{"compound": "Rb2AlH5", "space_group": "P4/mmm", "method": "DFT (PBEsol)", "reciprocal of the direction-averaged inverse hole effective mass [m₀]": 0.864, "GH [GPa]": 15.87, "Young's modulus (Voigt–Reuss–Hill average) [GPa]": 37.94, "elastic stiffness coefficient c11 [GPa]": 42.70, "elastic stiffness coefficient c12 [GPa]": 1.15}
{"compound": "Pd6Ge2Si", "space_group": "P-6", "method": "DFT (PBEsol)", "bulk modulus K [GPa]": 180}
{"compound": "magnesium hafnium oxide (Mg2HfO4)", "space_group": "C2/m", "method": "hybrid DFT (HSE06)", "calculated band-gap energy [eV]": 5.52}
{"compound": "MgZrZn2 intermetallic", "space_group": "P4/mmm", "method": "r2SCAN+SOC", "ΔHf [eV atom⁻¹]": -0.22}
{"compound": "CN", "space_group": "Pnnm", "method": "DFT (PBEsol)", "mean atomic volume [Å³/atom]": 6.1}
{"compound": "copper silicide (Cu4Si)", "space_group": "I4/m", "method": "hybrid DFT (HSE06)", "bulk modulus K [GPa]": 138}
{"compound": "GaAlAgKS4", "space_group": "I-4", "method": "hybrid DFT (HSE06)", "mean atomic volume [Å³/atom]": 23.8}
{"compound": "La2SbTe", "space_group": "R3m", "method": "rSCAN", "DOS near EF (about ±0.2 eV) [states/eV per atom]": 0.718, "mean Fermi speed [10⁵ m/s]": 3.041}
{"compound": "NbTiMo2 intermetallic", "space_group": "Imm2", "method": "PET-OMAD-S (machine-learned potential)", "ΔHf [eV atom⁻¹]": -0.13}
{"compound": "rhombohedral FeLaO3", "method": "r2SCAN+rVV10", "mean atomic volume [Å³/atom]": 12.1, "expt.": "FeLaO3 (Pnma): volume = 12.10 Å³/atom (50 K, diffraction)"}
{"compound": "TaCs3Se2Po2", "space_group": "Fmm2", "method": "DFT (r2SCAN)", "mean atomic volume [Å³/atom]": 47.3}
{"compound": "orthorhombic NiGe", "method": "r2SCAN+rVV10", "mean atomic volume [Å³/atom]": 13.1, "expt.": "volume = 13.40 Å³/atom (diffraction)"}
{"compound": "calcium cadmium vanadium oxide (CaCdV2O7)", "space_group": "C2", "method": "hybrid DFT (HSE06)", "remark": "doubtful: it includes the strain energy of another functional's geometry", "enthalpy of mixing ΔH_mix from the C2/m end members Cd2V2O7 and Ca2V2O7 [meV/atom]": 1.597}
{"compound": "cobalt platinum silicide (Co3PtSi8)", "space_group": "Pm-3m", "method": "DFT (r2SCAN)", "mean atomic volume [Å³/atom]": 13.3}
{"compound": "Li2PdSb", "space_group": "F-43m", "method": "DFT (r2SCAN)", "DOS near EF (about ±0.2 eV) [states/eV per atom]": 0.306, "mean Fermi speed [10⁵ m/s]": 8.244, "Drude ħω_p (rms average over x, y and z) [eV]": 5.992, "orientation-averaged ρλ product [10⁻¹⁶ Ω m²]": 11.84}
{"compound": "Ba2GeSe4", "space_group": "Ama2", "system": "-1.6% biaxial strain in the (001) plane", "method": "hybrid DFT (HSE06)", "calculated band-gap energy [eV]": 2.70}